Calculated properties

| Compound | Symmetry | Method | Cell volume per atom [Å³ per atom] | experiment |
|---|---|---|---|---|
| triclinic MnFeAu4Pd3 | P1, no. 1 | r2SCAN | 15.8 | - |
| cubic La6C2BiSb | Fm-3m, no. 225 | HSE03 | 28.1 | - |
| willemite-II silicon nitride | I-43d, no. 220 | r2SCAN | 9.5 | Si3N4 (P63/m): volume 10.39 Å³/atom (200 K, diffraction) |
| orthorhombic Cs2Li2NiPdSe4 | Pmm2, no. 25 | r2SCAN | 29.8 | - |
| monoclinic Ta2NbRe4 | C2/m, no. 12 | r2SCAN-L | 16.1 | - |
| orthorhombic Ti3ZrNb2GeSi2 | Amm2, no. 38 | PBEsol | 16.2 | - |
| tetragonal Pd5PbP | P4/mmm, no. 123 | vdW-DF3-opt2 | 16.2 | - |
| monoclinic Sr2CaCoS6 | P21/c, no. 14 | r2SCAN | 22.1 | - |